Task: estimate the HSE06 result for V<sub>2</sub>Mg<sub>3</sub>O<sub>8</sub> (R-3m, no. 166).
Answer: theoretical maximum bandgap in the neighbourhood of the Fermi energy 5.133 eV and theoretical highest occupied to lowest unoccupied eigenvalue gap 5.133 eV
Experiment gives V2Mg3O8 (Cmce) an optical gap of 3.85 eV (fundamental absorption boundary, optical absorption).

Q: What does HISS+SOC give for a Bi<sub>Sb</sub> center in SbPS<sub>4</sub> (C222<sub>1</sub>, no. 20) (1 in 8)?
A: The theoretical maximum bandgap in the neighbourhood of the Fermi energy is 2.611 eV and the theoretical highest occupied to lowest unoccupied eigenvalue gap is 2.611 eV.

Task: estimate the vdW-DF result for a V<sub>O</sub><sup>0</sup> center (4-fold site) in BaH<sub>4</sub>O<sub>3</sub> (Pmc2<sub>1</sub>, no. 26) (32-atom cell).
Answer: theoretical maximum bandgap in the neighbourhood of the Fermi energy 4.713 eV and theoretical highest occupied to lowest unoccupied eigenvalue gap 4.713 eV

Q: What does HSE06+D3(BJ) give for a neutral Sb vacancy (next to 2 S and 4 Te) in Sb6S2Te7 (P-1) (30-atom cell)?
A: The theoretical maximum bandgap in the neighbourhood of the Fermi energy is 0.485 eV and the theoretical highest occupied to lowest unoccupied eigenvalue gap is 0.000 eV.

Task: estimate the HSE06 result for a Sc<sub>Ti</sub> center in AlPtMnTi (F-43m, no. 216) (1 in 8).
Answer: theoretical maximum bandgap in the neighbourhood of the Fermi energy 0.970 eV and theoretical highest occupied to lowest unoccupied eigenvalue gap 0.000 eV

Task: estimate the DD-PBE0 result for InHS (P-1, no. 2).
Answer: theoretical maximum bandgap in the neighbourhood of the Fermi energy 3.007 eV and theoretical highest occupied to lowest unoccupied eigenvalue gap 3.007 eV

Q: What does HSE06 give for Cs2GeAs2 (Ibam)?
A: The theoretical maximum bandgap in the neighbourhood of the Fermi energy is 1.630 eV and the theoretical highest occupied to lowest unoccupied eigenvalue gap is 1.630 eV.

Q: What does HSE06 give for a Nb<sub>V</sub> center in VGaO<sub>4</sub> (Cmcm, no. 63) (1 in 6)?
A: The theoretical maximum bandgap in the neighbourhood of the Fermi energy is 4.926 eV and the theoretical highest occupied to lowest unoccupied eigenvalue gap is 4.926 eV.

Task: estimate the HSE06 result for a Br<sub>S</sub> center (site 1 of 2) in Pb<sub>7</sub>S<sub>3</sub>Se<sub>4</sub> (C2/m, no. 12) (1 in 9) (remark: doubtful: the k-mesh, or the interpolation on it, may be too coarse).
Answer: theoretical maximum bandgap in the neighbourhood of the Fermi energy 0.779 eV

Task: estimate the r2SCAN+rVV10 result for VAgK<sub>2</sub>Se<sub>4</sub> (Fddd, no. 70).
Answer: theoretical maximum bandgap in the neighbourhood of the Fermi energy 1.247 eV and theoretical highest occupied to lowest unoccupied eigenvalue gap 1.247 eV

Task: estimate the DD-RSH-CAM result for Ga substituting for Al (site 2 of 2) in Sc3InAl2N6 (Pm) (1 in 8).
Answer: theoretical maximum bandgap in the neighbourhood of the Fermi energy 2.753 eV and theoretical highest occupied to lowest unoccupied eigenvalue gap 2.753 eV

Q: What does HSE06 give for Zn<sub>4</sub>HgMg<sub>3</sub>Te<sub>8</sub> (P3m1, no. 156)?
A: The theoretical maximum bandgap in the neighbourhood of the Fermi energy is 1.461 eV and the theoretical highest occupied to lowest unoccupied eigenvalue gap is 1.461 eV.

Q: What does GW (G0W0@HSE06) give for AlGa<sub>4</sub>AsSb<sub>4</sub> (Cm, no. 8)?
A: The theoretical maximum bandgap in the neighbourhood of the Fermi energy is 1.087 eV and the theoretical highest occupied to lowest unoccupied eigenvalue gap is 1.087 eV.

Q: What does HSE12 give for a Se<sub>Te</sub> center in Pd<sub>3</sub>K<sub>2</sub>Te<sub>4</sub> (Fmmm, no. 69) (1 in 16)?
A: The theoretical maximum bandgap in the neighbourhood of the Fermi energy is 1.237 eV and the theoretical highest occupied to lowest unoccupied eigenvalue gap is 1.237 eV.

Q: What does vdW-DF-cx give for a Ga<sub>Ti</sub> center in TiSnO<sub>3</sub> (P-1, no. 2) (1 in 6)?
A: The theoretical maximum bandgap in the neighbourhood of the Fermi energy is 0.958 eV and the theoretical highest occupied to lowest unoccupied eigenvalue gap is 0.000 eV.
Experiment gives undoped TiSnO3 (R-3) a band gap of 1.82 eV (powder, diffuse reflectance).

Q: What does HSE06@PBE give for neutral Se on the Te site in Cd₄SSeTe₂ (Pmm2, no. 25) (32-atom simulation cell)?
A: The theoretical maximum bandgap in the neighbourhood of the Fermi energy is 1.283 eV and the theoretical highest occupied to lowest unoccupied eigenvalue gap is 1.283 eV.

Task: estimate the vdW-DF-cx result for Zn<sub>5</sub>HgTe<sub>6</sub> (R3, no. 146).
Answer: theoretical maximum bandgap in the neighbourhood of the Fermi energy 0.864 eV and theoretical highest occupied to lowest unoccupied eigenvalue gap 0.864 eV

Q: What does r2SCAN give for a Cd<sub>Ag</sub><sup>0</sup> center in CdAg<sub>3</sub>RbC<sub>6</sub>N<sub>6</sub> (P312, no. 149) (34-atom cell)?
A: The theoretical maximum bandgap in the neighbourhood of the Fermi energy is 2.067 eV and the theoretical highest occupied to lowest unoccupied eigenvalue gap is 0.000 eV.

Task: estimate the HSE06 result for AlIn<sub>4</sub>P<sub>4</sub>As (I-4m2, no. 119).
Answer: theoretical maximum bandgap in the neighbourhood of the Fermi energy 1.533 eV and theoretical highest occupied to lowest unoccupied eigenvalue gap 1.533 eV

Task: estimate the r2SCAN+SOC result for Li substituting for Zn (site 1 of 2) in MgCdZn4O6 (P3) (1 in 12).
Answer: theoretical maximum bandgap in the neighbourhood of the Fermi energy 1.623 eV and theoretical highest occupied to lowest unoccupied eigenvalue gap 0.000 eV

Q: What does AM05 give for a neutral Sc vacancy (site 4 of 5) in YSc5AlN7 (Cm) (42-atom cell)?
A: The theoretical maximum bandgap in the neighbourhood of the Fermi energy is 0.491 eV and the theoretical highest occupied to lowest unoccupied eigenvalue gap is 0.000 eV.

Q: What does HSE06 give for a S<sub>Se</sub> center in Ga<sub>2</sub>Se<sub>2</sub>Te (I4<sub>1</sub>md, no. 109) (1 in 12)?
A: The theoretical maximum bandgap in the neighbourhood of the Fermi energy is 2.603 eV and the theoretical highest occupied to lowest unoccupied eigenvalue gap is 2.603 eV.

Task: estimate the HSE12s result for wolframite-type NbScO<sub>4</sub>.
Answer: theoretical maximum bandgap in the neighbourhood of the Fermi energy 5.570 eV and theoretical highest occupied to lowest unoccupied eigenvalue gap 5.570 eV
In experiments on it, the optical gap is 4.8 eV (from a fit with excitons, not a Tauc plot, at room temperature, by diffuse reflectance, on a powder).

Task: estimate the HSE06 result for an Al<sub>i</sub><sup>0</sup> center in AlIn<sub>3</sub>P<sub>2</sub>As<sub>2</sub> (P3m1, no. 156) (32-atom cell).
Answer: theoretical maximum bandgap in the neighbourhood of the Fermi energy 0.318 eV and theoretical highest occupied to lowest unoccupied eigenvalue gap 0.000 eV

Q: What does HSE06 give for a Pt<sub>Li</sub> center in ferroelectric NbLiO<sub>3</sub> (1 in 14) (remark: doubtful)?
A: The theoretical maximum bandgap in the neighbourhood of the Fermi energy is 1.492 eV.
When undoped NbLiO3 (trigonal, R3c) is measured, the band gap is 4.0 eV.

Q: What does B1WC give for delafossite CuScO<sub>2</sub> (R-3m, no. 166)?
A: The theoretical maximum bandgap in the neighbourhood of the Fermi energy is 3.611 eV and the theoretical highest occupied to lowest unoccupied eigenvalue gap is 3.611 eV.
Experimentally, CuScO2 (R-3m) has an optical gap of 3.88 eV (3-layer polytype, powder, UV-vis absorption spectra).

Q: What does r2SCANh give for a Pt<sub>Ga</sub> center in corundum-type Ga<sub>2</sub>O<sub>3</sub> (1 in 16)?
A: The theoretical maximum bandgap in the neighbourhood of the Fermi energy is 2.613 eV, the theoretical highest occupied to lowest unoccupied eigenvalue gap is 0.000 eV, the total magnetic moment per cell is 0.999 μ_B and the largest local spin magnetic moment μ<sub>spin</sub> is 0.665 μ_B.
Experimentally, undoped Ga2O3 (α, corundum, R-3c) has a band gap of 5.1 eV.

Task: estimate the DD-PBE0 result for Zn<sub>3</sub>Mg<sub>4</sub>O<sub>7</sub> (R3, no. 146).
Answer: theoretical maximum bandgap in the neighbourhood of the Fermi energy 5.121 eV and theoretical highest occupied to lowest unoccupied eigenvalue gap 5.121 eV

Task: estimate the GW (G0W0@r2SCAN) result for a Re<sub>Mn</sub> center in MnLiCs<sub>2</sub>O<sub>4</sub> (Cmc2<sub>1</sub>, no. 36) (1 in 4).
Answer: theoretical maximum bandgap in the neighbourhood of the Fermi energy 3.856 eV and theoretical highest occupied to lowest unoccupied eigenvalue gap 3.856 eV

Task: estimate the PBEsol result for Fe substituting for Si in SiO2 (P6322) (1 in 12).
Answer: theoretical maximum bandgap in the neighbourhood of the Fermi energy 2.377 eV and theoretical highest occupied to lowest unoccupied eigenvalue gap 0.000 eV
In experiments on undoped SiO2 (amorphous, fused silica), the band gap is 9.0 eV (298 K).

Task: estimate the HSE06 result for a neutral H interstitial in Mg3Cd2ZnS6 (P3m1) (48-atom cell).
Answer: theoretical maximum bandgap in the neighbourhood of the Fermi energy 1.854 eV and theoretical highest occupied to lowest unoccupied eigenvalue gap 0.000 eV

Q: What does PBEsol give for a P<sub>As</sub> center in Ca<sub>4</sub>AsS<sub>2</sub>Cl (I4/mmm, no. 139) (1 in 4)?
A: The theoretical maximum bandgap in the neighbourhood of the Fermi energy is 1.218 eV and the theoretical highest occupied to lowest unoccupied eigenvalue gap is 1.218 eV.